Computed values

Task: estimate the rSCAN result for a (11-20) slab of AlGaNP in P3m1, no. 156 (slab thickness = 8.9 Å) (remark: doubtful: it includes the strain energy of another functional's geometry).
Answer: surface energy 0.43 J/m2

Task: estimate the DFT (PBEsol) result for a (100) thin film of lithium vanadium oxyfluoride (~9 Å thick, indexed on the ordered crystal's axes, outermost V replaced by Ni).
Answer: density of states within about 0.2 eV of the Fermi level 0.327 states/eV per atom and spin polarisation near the Fermi level -0.46 %

Task: estimate the DFT (PBE) result for wurtzite ZnO in P63mc.
Answer: formation energy -1.52 eV/atom
Experiment gives it a formation enthalpy of -83.36 kcal/mol (hexagonal, 298 K).

Task: estimate the DFT (PBEsol) result for a (110) slab of B1 calcium selenide (slab thickness = 10.4 Å).
Answer: calculated band gap 1.62 eV
Experiment gives bulk CaSe (NaCl type, Fm-3m) a band gap of 3.85 eV (single crystal, 2 K, indirect, X conduction band to Gamma valence band).

Task: estimate the r2SCAN+rVV10 result for a sheet of LaYGeI2 in R3m (1 layer) (remark: doubtful).
Answer: electron affinity 4.29 eV

Task: estimate the PBE+SOC result for a two-dimensional crystal of SSeW in P3m1, no. 156 (layer number N = 1).
Answer: calculated smallest direct gap 1.431 eV
When SSeW (alloy, P63/mmc) is measured, the optical gap is 1.77 eV (1 layer, micro-photoluminescence peak).

Q: What does vdW-DF give for a (0001) slab of MnZn3 in P63/mmc, no. 194 (slab thickness = 6.5 Å)?
A: The work function is 4.07 eV.

Task: estimate the r2SCAN meta-GGA result for the (001) surface of rock-salt TiN in Fm-3m (12.7 Å film) (remark: doubtful: it includes the strain energy of another functional's geometry).
Answer: surface energy 1.47 J/m2

Task: estimate the DFT (PBEsol) result for Ge2Sb2S5 in Cm.
Answer: formation energy -0.27 eV/atom

Task: estimate the DFT (PBEsol) result for F substituting for N (next to 3 Nb and 3 Ta) in TaNb2N3 in P21/m (16.7% F).
Answer: lattice constant a 5.829 Å, lattice constant b 2.972 Å, lattice constant c 7.865 Å, mean distance from the doped site to its 6 nearest neighbours 2.461 Å and change in volume per atom 7.231 %

Task: estimate the HSE06@PBE result for a two-dimensional crystal of antimony oxysulfide in C2/m, no. 12 (number of layers: 2).
Answer: calculated smallest direct gap 2.452 eV

Task: estimate the DFT (PBE) result for the (11-20) surface of PtCuAl3 in P3m1 (8.4 Å film) (remark: doubtful: it includes the strain energy of another functional's geometry).
Answer: surface energy 1.15 J/m2

Task: estimate the SevenNet-0 (machine-learned potential) result for CuK2Na3Sb2 in R3m, no. 160.
Answer: transverse speed of sound in a polycrystal 1.431 km/s and elastic Debye temperature 153.1 K

Q: What does CHGNet 0.3.0 (machine-learned potential) give for a (100) slab of NbO4Ti in Cmmm, no. 65 (slab thickness = 13.2 Å)?
A: The surface energy is 0.48 J/m2.

Q: What does r2SCAN meta-GGA give for a (110) slab of CsCl-type FeTi (slab thickness = 4.1 Å)?
A: The calculated band gap is 0.00 eV.
Experiment gives bulk FeTi (CsCl type, Pm-3m) a band gap of 0 eV (a metal, no gap).

Q: What does LAK give for a (10-10) thin film of aluminum arsenide (approx. thickness 14 Å, P instead of the outermost As)?
A: The ionization energy is 5.82 eV.

Task: estimate the RPBE result for CuTiW in P3m1, no. 156.
Answer: density of states within about 0.4 eV of the Fermi level 1.089 states/eV per atom

Task: estimate the DFT (PBEsol) result for a neutral N vacancy (site 2 of 3) in Sc4InN5 in R-3m (30-atom cell).
Answer: mean outward shift of the defect site's first shell of neighbours 0.101 Å and largest shift of a host atom 0.102 Å

Task: estimate the r2SCAN+rVV10 result for a sheet of NbZrS2Te2 in P2/m (2 layers).
Answer: work function 4.92 eV

Q: What does PBE+D3 give for Bi2SeTe2 in R3m, no. 160?
A: The calculated smallest direct gap is 0.365 eV.
In the lab, Bi2SeTe2 (R-3m) shows a band gap of 0.3 eV.

Q: What does PBE+U give for a (100) thin film of CoF4Mn (t_film ≈ 10 Å, surface ∥ parent {110}_tet, H replacing the outermost F)?
A: The net magnetic moment is 1.33 μB/atom.

Q: What does MACE-MPA-0 (machine-learned potential) give for a Cr substitutional on Fe in FeMnNiPt in P4mm, no. 99 (1/8 substitution)?
A: The substitution energy is 0.14 eV.

Q: What does DFT (PBEsol) give for a neutral vacancy on the Hf sublattice in Hf2O5Rb2 in P4/mmm, no. 123 (36-atom host supercell)?
A: The mean outward shift of the defect site's first shell of neighbours is 0.199 Å and the largest shift of a host atom is 0.452 Å.

Task: estimate the DFT (PBEsol) result for Pb3S2Se in I4/mmm, no. 139.
Answer: lattice constant a 4.224 Å and lattice constant c 17.91 Å